DFT results

| compound | symmetry | case | method | remark | cell volume per atom [Å³/atom] | lab value |
|---|---|---|---|---|---|---|
| CaRuFeP2 | I-4m2 | - | DFT (LDA) | - | 14.5 | - |
| CCl3F3Si | C2/m | at 6 GPa | rVV10 | - | 16.1 | CCl3F3Si (C2/m) at ambient pressure: volume = 21.24 Å³/atom (diffraction) |
| K2SnAs2 | Ibam | - | DFT-PBEsol | - | 33.3 | - |
| TaFeB | Cmcm | at 8 GPa | r²SCAN+rVV10 | - | 11.0 | - |
| MgCdY6Si4 | P4/mmm | - | DFT-PBEsol | - | 22.5 | - |
| TiGeO4 | I-4m2 | - | DFT-r2SCAN | - | 11.0 | - |
| PdCu2Al3 | P4/mmm | -1.6% equibiaxial strain in (001) | DFT-r2SCAN | - | 13.3 | - |
| Mg4Zr4NiPd7 | Cm | - | SevenNet-0 (machine-learned potential) | - | 18.1 | - |
| LiCd2GaS4 | I-42m | - | vdW-DF-C09 | - | 22.7 | - |
| MgHg2S3 | Cc | ε_[010] = -1.2%, uniaxial | MACE-MPA-0 (machine-learned potential) | - | 25.6 | - |
| PtPdSi2 | P21/m | - | DFT-r2SCAN | - | 15.0 | - |
| NaYO2 | R-3m | - | DFT-r2SCAN | - | 13.7 | NaYO2 (C2/c): volume = 13.62 Å³/atom (diffraction) |
| GaAlPAs | Cm | - | DFT-PBEsol | - | 21.5 | - |
| C14H14B2N2O12Pt | P-1 | - | r²SCAN+D3(BJ) | - | 9.7 | volume = 10.03 Å³/atom (173 K, diffraction) |
| SrMg2Ag4 | I4/mmm | - | PET-OMat-S (machine-learned potential) | - | 21.9 | - |
| YScFe2CGe2 | Cm | - | PET-OMat-S (machine-learned potential) | - | 15.4 | - |
| SnAg2SbBi2 | Cm | - | PET-MAD-S 1.6 (machine-learned potential) | doubtful: it relaxed to a cell whose proportions differ from the given one's by over 8% | 27.7 | - |
| Hf2Zr2Se7Te | Pm | +0.75% uniaxial strain along [100] | r²SCAN+D3(BJ) | - | 26.2 | - |
| In3Al3P2As4 | P3m1 | +1.5% equibiaxial strain in (0001) | DFT-PBEsol | - | 25.1 | - |
| Mn2NiSn3 | Cmmm | - | DFT-HSE06 | - | 20.4 | - |
| C4H5N3O2 | P1 | - | rVV10 | - | 9.3 | volume = 9.69 Å³/atom (105 K, diffraction) |
| Pb4Sn3Se2Te5 | R3m | -2.25% equibiaxial strain in (0001) | DFT-r2SCAN | - | 31.7 | - |
| TiGa7 | Fm-3m | - | r²SCAN+D3(BJ)-ATM | - | 16.3 | - |
| Ge3Bi2Se6 | R3m | pressure: 0.5 GPa | r²SCAN+rVV10 | - | 25.3 | - |
| La2Cu3AlSn4 | P-4m2 | - | DFT (LDA) | - | 20.8 | - |
| PtVGeSi | P4mm | - | DFT-PBEsol | - | 14.2 | - |
| GaAl4N2As3 | I-4m2 | - | DFT-PBEsol | - | 16.8 | - |
| C8H16N2O8S2 | P-1 | pressure: 4.5 GPa | PET-MAD-S 1.6+D3(BJ) (machine-learned potential) | - | 7.7 | C8H16N2O8S2 (P-1) at ambient pressure: volume = 9.32 Å³/atom (295 K, diffraction) |
| NbAg2 | Immm | - | WC | - | 16.9 | - |
| Cu2ZnGeS3Te | P1 | pressure: 6 GPa | PET-OMat-S+D3(BJ) (machine-learned potential) | - | 18.7 | - |
| TaNb2Ni2Al7 | Cm | ε_[010] = -1.5%, uniaxial | BEEF-vdW | - | 15.2 | - |
| Co6NiTa2V2 | P3m1 | - | DFT-HSE06 | - | 12.1 | - |